{"compound": "monoclinic HgMg₂S₂Te", "space_group": "Cm", "method": "DFT-PBEsol", "bulk elastic modulus [GPa]": 50}
{"compound": "tetragonal NiZrGe", "space_group": "P4/nmm", "system": "at p = 5 GPa", "method": "DFT-PBEsol", "density of states within about 0.2 eV of the Fermi energy [states/eV per atom]": 0.503}
{"compound": "trigonal Al₃B₅P₅As₃", "space_group": "P3m1", "method": "DFT (LDA)", "atomic volume [A^3/atom]": 15.1}
{"compound": "higher manganese silicide Mn₄Si₇", "system": "-0.8% [001] uniaxial strain", "method": "DFT-HSE06", "average electron effective mass [m₀]": 1.50}
{"compound": "wurtzite-stannite copper zinc silicon selenide", "system": "at p = 1.5 GPa", "method": "DFT-r2SCAN", "lattice constant a [Å]": 7.686, "cell length b [Å]": 6.722, "c lattice constant [Å]": 6.415, "crystallographic density Dx [g cm⁻³]": 5.375, "average distance from each atom to its closest neighbor [Å]": 2.328, "minimum first-shell distance around Zn [Å]": 2.421, "experiment": "Cu2ZnSiSe4 (Pmn21): a = 7.83, b = 6.737, c = 6.449 Å (295 K, X-ray powder diffraction, on the paper's own axes); Cu2ZnSiSe4 (Pmn21) at ambient pressure: density = 5.25 g/cm³"}
{"compound": "hexagonal In₃FeZr₂", "space_group": "P6₃/mmc", "system": "using the Zr₂FeAl₃ cell parameters", "method": "optB86b-vdW", "net magnetic moment μ [μ_B/atom]": 0.14}
{"compound": "orthorhombic Al₆NiRh₅", "space_group": "Cmmm", "method": "r2SCAN+rVV10", "density of states within about 0.4 eV of the Fermi energy [states/eV per atom]": 0.377}
{"compound": "Pb3HgTe4", "space_group": "P4/mmm", "method": "DFT (LDA)", "589 nm reflectivity [%]": 67.87, "optical constant n at 589 nm": 4.169, "optical constant k at λ = 589 nm": 5.019, "optical constant n at 193 nm": 1.436, "optical constant k at λ = 193 nm": 1.775}
{"compound": "CaRhF6", "space_group": "R-3", "method": "DFT-HSE06", "highest spin magnetic moment among all atomic sites [μ_B]": 0.799}
{"compound": "CsLaCdSe3", "space_group": "Cmcm", "method": "DFT-PBEsol", "harmonic mean of the directional hole effective masses [m₀]": 0.611, "modulus of rigidity (Hill average) [GPa]": 10.58, "Young's modulus E in the Hill approximation [GPa]": 27.24, "Poisson's ratio (Hill)": 0.287, "longitudinal sound velocity vl (polycrystalline) [km/s]": 2.605}
{"compound": "cubic TiHfPb₂O₆", "space_group": "Fm-3m", "method": "AM05", "average electron effective mass [m₀]": 0.78}
{"compound": "trigonal ZnHg₅Se₅Te", "space_group": "P3", "system": "+3% (0001) biaxial strain", "method": "OFR2", "atomic volume [A^3/atom]": 29.7}
{"compound": "hexagonal ReNb₃S₈", "space_group": "P-6m2", "method": "r2SCAN+D3(BJ)", "density of states within about 0.4 eV of the Fermi energy [states/eV per atom]": 0.631}
{"compound": "trigonal ZrTi₂SeTe₅", "space_group": "P3m1", "method": "DFT (LDA)", "remark": "doubtful: it includes the strain energy of another functional's geometry", "heat of formation [eV/atom]": -0.84}
{"compound": "monoclinic molybdenum diarsenide", "space_group": "C2/m", "system": "-1% (010) biaxial strain", "method": "DFT-PBEsol", "atomic volume [A^3/atom]": 16.4, "experiment": "unstrained MoAs2 (C2): volume = 16.77 Å³/atom (diffraction)"}
{"compound": "monoclinic Cu₄AgCo₃", "space_group": "P2/m", "method": "PET-OMat-S (machine-learned potential)", "remark": "without LO-TO splitting", "highest phonon wavenumber at q = 0 (without LO–TO splitting) [1/cm]": 271}